r2SCAN+rVV10 run on NiSeO3 (nickel selenite) in No. 62, (001) plane strained biaxially by -4.5%, remaining dimensions unchanged (remark: not the ground state) finished: largest atomic spin magnetic moment = 1.688 μ_B [measured: unstrained NiSeO3 (perovskite, Pnma): ordered moment 2.11 μB (for Ni, 2.3 K, neutron powder diffraction)]
PBEsol run on SrAl2S4 (strontium thioaluminate) in No. 97 finished: effective mass of electrons = 0.45 m₀
PBEsol run on In2Ga3Al3As8 in No. 156, P3m1-ordered, unlike-pair fraction 40% finished: cell volume per atom = 24.1 Å³/atom
PBEsol run on Sr4Ca4Mg3Ag in No. 1, external pressure of 1 GPa (remark: doubtful: the cells may differ in a second way, such as a distortion that only some of them made, so their differences needn't come from the stated change) finished: density of states N(E) averaged over approximately EF ± 0.4 eV = 0.966 states/eV per atom
HSE06+D3(BJ) run on VTaCS2 in P3m1 (remark: without LO-TO splitting) finished: highest-frequency Γ mode without LO–TO splitting = 625 cm^-1
PET-OMat-S (machine-learned potential) run on MgZn2SeTe2 in No. 156 (remark: without LO-TO splitting) finished: highest-frequency Γ mode without LO–TO splitting = 297 cm^-1
MACE-MPA-0 (machine-learned potential) run on CsCd4Bi3 in No. 123 finished: c44 = 1.43 GPa, Poisson's ratio (Hill) = 0.428, longitudinal wave velocity of the polycrystalline aggregate = 1.553 km s⁻¹, transverse elastic wave velocity in the polycrystal = 0.552 km s⁻¹, elastic Debye temperature θD = 57.01 K
HSE06 run on spinel CdAl2O4 in Fd-3m, at 4 GPa finished: calculated E_gap = 4.63 eV
LDA run on Ba2SnTe3 in No. 164 finished: effective mass of electrons = 0.24 m₀
PET-OMAD-S (machine-learned potential) run on Cu4Cd3PbBi4 in No. 215 finished: cell volume per atom = 22.8 Å³/atom
optPBE-vdW run on Mo2TiS2Se4 in P-3m1 finished: formation energy from the elements = -0.78 eV/atom
TPSS run on TaRh in No. 51 (remark: doubtful: it includes the strain energy of another functional's geometry) finished: formation energy from the elements = -0.43 eV/atom
PET-OMAD-S (machine-learned potential) run on AuLi2 in Pnma finished: cell volume per atom = 14.9 Å³/atom
PBEsol run on CdHg3Mg4S2Se6 in No. 8, +2% uniaxial strain parallel to [010] finished: calculated minimum direct energy gap = 0.226 eV
PET-OMAD-S (machine-learned potential) run on GaAl3AsSb3 in No. 156 finished: bulk modulus K = 53 GPa
GLLB-SC run on AlGaNb2O8 in No. 8 (remark: doubtful) finished: hole eff. mass (directional harmonic avg.) = 3.198 m₀
PBEsol run on Al4BP5 in No. 119, using the Ga4BP5 cell parameters finished: calculated E_gap = 0.78 eV
r2SCAN run on C26H18N4Ni in Cmc21, at 4.5 GPa finished: hole eff. mass (directional harmonic avg.) = 1.877 m₀
HSE06 run on Nb3P2 in No. 127 finished: calculated E_gap = 0.00 eV
vdW-DF-cx run on ScTiCu2 in No. 123 finished: density of states N(E) averaged over approximately EF ± 0.2 eV = 1.136 states/eV per atom, Fermi-surface average of vF = 2.334 10⁵ m/s, degree of spin polarisation around EF = 17.42 %, largest atomic spin magnetic moment = 0.318 μ_B
vdW-DF-cx run on FeIr6Al in No. 123, uud state (remark: doubtful) finished: total energy with respect to the ferromagnetically initialised state = -13.61 meV per Fe atom
v2-sregTM run on UAg2Si2 in No. 139 finished: magnetic moment per atom = 0.00 Bohr magnetons per atom
r2SCAN run on Ca2AlGaSn2H2 in No. 156 finished: crystal density = 4.219 g/cm³, nearest-neighbor distance averaged over all atoms = 2.149 angstrom, a = 4.381 angstrom, length of lattice vector c = 19.71 angstrom, average Ca-site bond length (3 nearest neighbors) = 2.546 angstrom
LDA run on monoclinic gallium telluride in No. 12 finished: cell volume per atom = 28.4 Å³/atom [measured: volume 29.94 Å³/atom (diffraction)]